Calculated properties

| Formula | Symmetry | System | Functional | Atomic volume [Å3/atom] | lab value |
|---|---|---|---|---|---|
| CrN | I4/mmm | - | optB86b-vdW | 9 | CrN (Fm-3m): volume 8.92 Å³/atom (diffraction) |
| Ni4Mn2NbTa | P4/mmm | +1% uniaxial strain along [001] | MACE-MPA-0 (machine-learned potential) | 13 | - |
| GaNiPd6 | P4/mmm | - | PET-OMat-S (machine-learned potential) | 15 | - |
| Pt2Ni3Co3 | R3m | - | BEEF-vdW | 13 | - |
| Pt6Ta7 | R-3m | - | EAM (force field) | 17 | - |
| Ba2InGaO5 | Cm | -0.5% biaxial strain in the (001) plane | SG4 | 16 | - |
| CoRh4Si2 | R-3m | - | r²SCAN | 13 | - |
| Sc4SiGeS2 | P2/m | - | GGA-PBEsol | 18 | - |